First-principles data

Al2B3N5 (space group I-4m2, No. 119) / GGA-PBEsol / elastic Debye temperature: 1301 K
Lu3Ru2Al (space group P4/mmm, No. 123) / GGA-PBEsol / density of states within about 0.2 eV of the Fermi level: 0.537 states/eV per atom
CoMn7 (space group Fm-3m, No. 225) / HSE (remark: not the ground state; doubtful) / volume: 10 Å³/atom
In2B4N3As3 (space group Amm2, No. 38) / rVV10 / formation energy: 0.4 eV/atom
Pt4Cu3Sn (space group I4/mmm, No. 139) / HSE / calculated band gap: 0.0 eV
ordered MgSn0.5Si0.5N2 (space group I-42m, No. 121), uniaxial [001] strain of +1% / LAK / calculated band gap: 2.1 eV
HfSiO4 (space group F-43m), +1.2% uniaxial strain along [110] / GGA-PBEsol / volume: 23 Å³/atom; vs experimental value: unstrained HfSiO4 (I41/amd): volume 10.73 Å³/atom (diffraction)
CsCl-type MnRh / HSE (remark: doubtful: it includes the strain energy of another functional's geometry) / formation energy: -0.5 eV/atom
AgCuAu3Sn3 (space group P3m1), +3% biaxial strain in the (10-10) plane, other dimensions held / r²SCAN / mean distance to the nearest neighbour: 2.780 Å / shortest distance from Ag to its first shell of neighbours: 2.851 Å / longest distance from Ag to its first shell of neighbours: 2.868 Å
Ir3Si2 (space group P-3m1, No. 164), +2% (0001) biaxial strain, out-of-plane dimension fixed / MACE-MPA-0 (machine-learned potential) / energy relative to the unstrained cell: 20.54 meV/atom / mean in-plane stress, positive in tension: 10.83 GPa
RhPd (space group I4_1/amd, No. 141) / r²SCAN / volume: 14 Å³/atom
NbV5C3 (space group P31m, No. 157) / SCAN+rVV10 / density of states within about 0.2 eV of the Fermi level: 0.421 states/eV per atom
Ga2AlAsN2 (space group C222_1, No. 20) / r²SCAN / static dielectric constant: 13
VTi5C6 (space group C2/m, No. 12), +1.5% (100) biaxial strain, out-of-plane dimension fixed / GGA-PBEsol / density of states within about 0.4 eV of the Fermi level: 0.267 states/eV per atom / energy relative to the unstrained cell: 8.714 meV/atom / mean in-plane stress, positive in tension: 9.502 GPa
HgI (mercurous iodide) (space group I4/mmm, No. 139), external pressure of 0.5 GPa / r2SCAN+D3(BJ) / volume: 35 Å³/atom; vs experimental value: HgI (I4/mmm) at ambient pressure: volume 35.39 Å³/atom (diffraction)
WZ indium phosphide, [0001], [1-100] shear strain component = +1.5% / GFN1-xTB (tight binding) / energy relative to the unstrained cell: 0.380 meV/atom / shear stress: 0.302 GPa
ordered Bi2S1.5Te1.5 (space group Cm, No. 8), biaxially strained by -1.5% in the (0001) plane / rev-vdW-DF2 (remark: doubtful: it relaxed to a cell whose proportions differ from the given one's by over 8%) / hole mass (harmonic mean over directions): 0.630 m_e / energy relative to the unstrained cell: 3.378 meV/atom / mean in-plane stress, positive in tension: -1.207 GPa
HfZr2Se6 (space group P-31c, No. 163), +2% (0001) biaxial strain, out-of-plane dimension fixed / HSE06+D3(BJ) / calculated smallest direct gap: 1.806 eV
SnMg3O4 (space group R-3m, No. 166) / SevenNet-0 (machine-learned potential) / volume: 11 Å³/atom
In2Al5GaTe4S4 (space group Cm), +2.4% biaxial strain in the (100) plane / r2SCAN+D3(BJ) / energy relative to the unstrained cell: 9.099 meV/atom / mean in-plane stress, positive in tension: 2.162 GPa
Nb7Ir (space group R-3m) / SevenNet-l3i5 (machine-learned potential) / bulk modulus: 201 GPa
RuNiPtAl (space group F-43m, No. 216) / r²SCAN / volume: 14 Å³/atom
Os2Ir (space group C2/m, No. 12) / r²SCAN / volume: 14 Å³/atom
WIr5 (space group Amm2) / r²SCAN / density of states within about 0.2 eV of the Fermi level: 0.765 states/eV per atom